IrK4O5 (I4, tetragonal) / r²SCAN / calculated smallest direct band-gap energy Eg,dir: 1.18 eV
IrBrCl2 (C2/m, monoclinic) / HSE06 / calculated smallest direct band-gap energy Eg,dir: 3.04 eV
Si2SeS3 (F222, orthorhombic) / r²SCANh / calculated smallest direct band-gap energy Eg,dir: 2.83 eV / density: 2.38 g/cm3
Ca2Rb2Cs3Cl9 (I4/mmm, tetragonal) / r²SCAN+rVV10 / calculated smallest direct band-gap energy Eg,dir: 5.18 eV
LuInO3 (R-3) / HSE06 / calculated smallest direct band-gap energy Eg,dir: 4.60 eV / density: 8.49 g/cm3 / signed distance to the hull of all other phases (positive above): 38 meV per atom; vs experiment: LuInO3 (P63cm): density 8.3 g/cm³
TlSO2Br (Pmmn) / HSE06 / calculated smallest direct band-gap energy Eg,dir: 2.68 eV
SrBaO2 (P4/mmm, tetragonal) / r²SCANh / calculated smallest direct band-gap energy Eg,dir: 3.39 eV / density: 5.53 g/cm3
CsLuO2 (I-42d) / HSE06 / calculated smallest direct band-gap energy Eg,dir: 4.62 eV
Na4SiS4 (P-421c) / r²SCANh / calculated smallest direct band-gap energy Eg,dir: 4.05 eV / density: 2.08 g/cm3 / signed distance to the hull of all other phases (positive above): 9 meV per atom
MnSrTeO6 (P312, trigonal) / r²SCAN+U / calculated smallest direct band-gap energy Eg,dir: 3.09 eV
InYBa2Se5 (Cmc21, orthorhombic) / HSE06 / calculated smallest direct band-gap energy Eg,dir: 2.08 eV; vs experiment: band gap 2.31 eV (powder, diffuse reflectance)
CsI3 (Pnma, orthorhombic) / r²SCAN / calculated smallest direct band-gap energy Eg,dir: 2.19 eV; vs experiment: band gap 1.79 eV (single crystal)
YC2O4Br3 (C2/m) / r²SCAN+rVV10 / calculated smallest direct band-gap energy Eg,dir: 4.32 eV
Ba2TiO4 (Fddd) / HSE06 / calculated smallest direct band-gap energy Eg,dir: 5.26 eV
TlLi3I4 (I-42m, tetragonal) / HSEsol / calculated smallest direct band-gap energy Eg,dir: 4.01 eV / density: 4.65 g/cm3
PtGeTe (Pca21, orthorhombic) / HSE06 / calculated smallest direct band-gap energy Eg,dir: 0.81 eV